- NiAgCu4Al2 (R3m), -1.6% uniaxial strain along [11-20]: GGA-PBE calculated band gap 0.00 eV
- gallium(III) fluoride (R-3c): GGA-PBE density 4.204 g/cm³, mean distance to the nearest neighbour 1.920 Å, lattice constant a 5.115 Å, lattice constant c 13.26 Å, mean distance from the Ga site to its 6 nearest neighbours 1.920 Å [experiment: density = 4.47 g/cm³ (298 K), a = 5, c = 12.97 Å (VF3 type)]
- δ-titanium(II) hydride: SevenNet-l3i5 (machine-learned potential) formation energy -0.49 eV/atom [experiment: formation enthalpy = -130.3 kJ/mol (reaction calorimetry with H2 gas at 323 K)]
- Nb5ZrN6 (R32), +1.5% biaxial strain in the (10-10) plane: GGA-PBE calculated band gap 0.00 eV
- Ge3Si3N8 (Imm2): PBE+D3 hole mass (harmonic mean over directions) 0.778 m_e
- LiAg2Al (P4/mmm), +1% biaxial strain in the (001) plane: MACE-MPA-0 (machine-learned potential) volume 16.2 Å³/atom [experiment: unstrained LiAg2Al (Fm-3m): volume = 15.74 Å³/atom (diffraction)]
- PtSnSe4 (P-3m1), +1.5% uniaxial strain along [11-20]: DFT-LDA calculated band gap 0.00 eV
- vanadium(IV) sulfide (P-3m1): r²SCAN+rVV10 volume 17.1 Å³/atom
- wurtzite indium mononitride, -2.4% biaxial strain in the (11-20) plane: GFN1-xTB (tight binding) energy relative to the unstrained cell 8.150 meV/atom, mean in-plane stress, positive in tension -3.154 GPa
- HfSi4C5 (R3m): PET-OMat-S (machine-learned potential) formation energy -0.15 eV/atom
- ordered W0.5Mo0.5GeSi (Cm), +2% biaxial strain in the (001) plane, other dimensions held: GGA-PBEsol mean distance to the nearest neighbour 2.632 Å, shortest distance from W to its first shell of neighbours 2.593 Å, longest distance from W to its first shell of neighbours 2.783 Å
- LaLuO3 (R-3c), at 16 GPa: mBJ calculated smallest direct gap 3.733 eV [experiment: LaLuO3 (Pnma): optical gap = 5.6 eV (at an unstated temperature, on a single crystal)]
- ordered SrHf0.5Ti0.5O3 (Pmm2), +3% biaxial strain in the (001) plane, other dimensions held: r²SCAN (remark: doubtful) hole mass (harmonic mean over directions) 1.504 m_e
- LuAl3O6 (R3): r²SCAN calculated band gap 5.89 eV
- GaAlIn3N2Sb3 (Cm): BLYP (remark: doubtful: it includes the strain energy of another functional's geometry) formation energy -0.01 eV/atom
- AlTlSb2 (P-4m2): GGA-PBEsol (remark: without LO-TO splitting) highest zone-center phonon 294 cm-1
- stishovite (silicon(IV) oxide): r²SCAN+D3(BJ) calculated smallest direct gap 6.307 eV [experiment: optical gap = 8.75 eV (single crystal, 290 K, optical absorption threshold)]
- PtPb3S8 (R-3m): HSE calculated band gap 0.82 eV
- ZrTiGe (Cmcm): vdW-DF-cx density of states within about 0.4 eV of the Fermi level 1.157 states/eV per atom
- Ge2SSe (Amm2): r²SCAN+rVV10 (remark: doubtful: it includes the strain energy of another functional's geometry) formation energy -0.18 eV/atom
- ScInN2 (R-3m): GGA-PBE bulk modulus 179 GPa
- ordered ScIn0.5Ga0.5Se3 (P-6m2): MACE-MPA-0+D3(BJ) (machine-learned potential) formation energy -0.96 eV/atom
- WSSe (P-3m1): LDA (VWN) calculated band gap 0.64 eV [experiment: WSSe (P3m1): optical gap = 1.89 eV (film, 1 layer, 4 K, reflectance contrast and photoluminescence)]
- ordered Na0.5Li0.5TaO3 (R3): GGA-PBE electron effective mass 0.91 m_e
- In5AuS8 (F-43m): GGA-PBE shear modulus (Hill average) 18.63 GPa, Young's modulus (Hill average) 50.86 GPa, elastic constant C11 74.80 GPa, elastic constant C12 56.69 GPa, elastic constant C44 30.09 GPa, Poisson's ratio (Hill average) 0.365
- ZnCoSe2 (Cm): GGA-PBEsol density 5.660 g/cm³, mean distance to the nearest neighbour 2.350 Å, lattice constant a 6.619 Å, lattice constant b 3.871 Å, lattice constant c 6.465 Å, β of the conventional cell 90.42 °
- Al3YLa2O9 (Cmmm), +3.6% biaxial strain in the (001) plane: HSE06@PBE calculated band gap 4.35 eV
- SnSSe, ultrathin sheet: GGA-PBE (remark: doubtful) electron affinity 5.80 eV
- Bi2SbTe3 (P-3m1), -1.6% biaxial strain in the (0001) plane: r²SCAN calculated band gap 0.00 eV
- Co2ZnGe (Fm-3m), on the lattice of FeCo2Ge: GGA-PBEsol magnetic moment 0.00 μB/atom
- hafnium germanate (P-4m2): MACE-MPA-0 (machine-learned potential) (remark: doubtful: the cell is unstable against strain in DFT) elastic constant C11 271.6 GPa, elastic constant C12 268.9 GPa, elastic constant C13 64.08 GPa, elastic constant C33 162.6 GPa, elastic constant C44 -293.4 GPa
- Al2GaSb3 (P3m1), at 4 GPa: GGA-PBE (remark: without LO-TO splitting) highest zone-center phonon 341 cm-1